compound; space group; case; method; result; lab value
β-Y2Si2O7; C2/m; -; r2SCAN meta-GGA; "unit-cell parameter a 6.884 Å; b-axis length 8.991 Å; c-axis lattice parameter 4.733 Å"; a = 6.9, b = 8.98, c = 4.72 Å (on the paper's own axes)
4H-GeC; P63mc; neutral Cu interstitial, 32-atom cell, Ge-rich; MACE-MPA-0 (machine-learned potential); formation energy 3.9 eV; -